{"compound": "In₄Ga₄Sb₃As₅", "space_group": "P3m1", "method": "DFT-PBE", "theoretical energy gap [eV]": 0.00}
{"compound": "wurtzite HgS", "space_group": "P63mc", "system": "-1.2% uniaxial strain along [11-20]", "method": "DFT (LDA)", "theoretical energy gap [eV]": 0.00, "observed": "unstrained HgS (P3221): band gap = 2.27 eV (roughly, an optical gap, at an unstated temperature)"}
{"compound": "ordered Sn₀.₅Ge₀.₅", "space_group": "P3m1", "system": "(0001) plane strained biaxially by -2%", "method": "DFT-PBEsol", "theoretical energy gap [eV]": 0.00}
{"compound": "CsYCdSe₃", "space_group": "Cmcm", "system": "(010) plane strained biaxially by -1%", "method": "DFT-PBE", "theoretical energy gap [eV]": 2.07, "observed": "CsYCdSe3 (Cmcm): optical gap = 2.54 eV (for light along the 11.1 Å axis, at an unstated temperature, by optical absorption, on a single crystal)"}
{"compound": "cubic Laves phase Be₂Cu", "system": "at p = 9 GPa", "method": "DFT-PBE", "theoretical energy gap [eV]": 0.00}
{"compound": "TiPTe₃", "space_group": "R3̄", "method": "DFT-HSE06", "theoretical energy gap [eV]": 0.00}
{"compound": "lithium formate monohydrate (LiCH₃O₃)", "method": "PBEsol0", "theoretical energy gap [eV]": 7.88}
{"compound": "CaMgFeH₆", "space_group": "F4̄3m", "system": "(110) plane strained biaxially by +1.5%", "method": "DFT-PBE", "theoretical energy gap [eV]": 1.52}
{"compound": "AgInPCl", "space_group": "P3m1", "method": "DFT-PBE", "theoretical energy gap [eV]": 0.82}
{"compound": "InGa₃Al₂As₆", "space_group": "C2", "system": "[001], [010] shear strain component = +5.4%", "method": "optB88-vdW", "theoretical energy gap [eV]": 0.21}
{"compound": "CuFeSeTe", "space_group": "Pmm2", "system": "+1.6% biaxial strain in (001), no Poisson relaxation", "method": "rev-vdW-DF2", "theoretical energy gap [eV]": 0.00}
{"compound": "baddeleyite-type TaNO", "method": "DFT-PBE", "theoretical energy gap [eV]": 1.92, "observed": "band gap = 2.25 eV (powder, optical)"}